Simulation summary

r2SCAN predicts that Ba3Fe4KO13RbW in P6_3mc, no. 186 has a net spin moment of 0.0 μ_B/atom.

PBEsol+DMFT at 600 K with a fixed double counting predicts that LaCo14B2 in I4/mmm (double counting: fixed, bands: pbesol, kelvin: 600) has a relative DMFT spectral weight of the magnetic ions at the poorer gap edge (taken as 0 for no gap or a gap set by a wide band) of 0.00 %.

r2SCAN predicts that antiperovskite AgMn3N in Pm-3m, no. 221 has a stabilisation energy of non-collinear magnetic order with respect to the lowest-energy collinear order of 29.6 meV per magnetic atom, an energy gain of noncollinear order at fixed geometry of 30.4 meV per magnetic atom, a stabilisation energy of non-coplanar magnetic order with respect to the lowest-energy planar or collinear order of 13.6 meV per magnetic atom, an E(trial's own order) − E(lowest order found, collinear or not) of 29.6 meV per magnetic atom, an angle between moments on the nearest non-collinearly aligned neighbours of 80 deg and a net magnetization per magnetic atom after relaxation of the spin directions of 2.32 Bohr magnetons.

r2SCAN gives the B22Ir2Os3V9 (10-19) surface in P-6m2, no. 187 a surface energy per unit area of 2.6 J m⁻².

As measured, SiS2 (Ibam) has a formation enthalpy of -250.6 kJ/mol (298 K). vdW-DF-cx predicts that CdI2-type SiS2 in P-3m1 has a ΔEf of -0.6 eV per atom.

r2SCAN predicts that CoPd2Zr in P4/mmm, no. 123 (remark: the magnetic order is undecided) has a net spin moment of 0.2 μ_B/atom.

r2SCAN predicts that chalcopyrite magnesium silicon nitride has a ΔEf of -1.3 eV per atom.

In the lab, VSi2 (P6222) shows a formation enthalpy of -112.4 kJ/mol, or -0.3883 eV/atom (powder, high-temperature calorimetry). r2SCAN predicts that C40 vanadium disilicide in P6_222, no. 180 has a ΔEf of -0.5 eV per atom.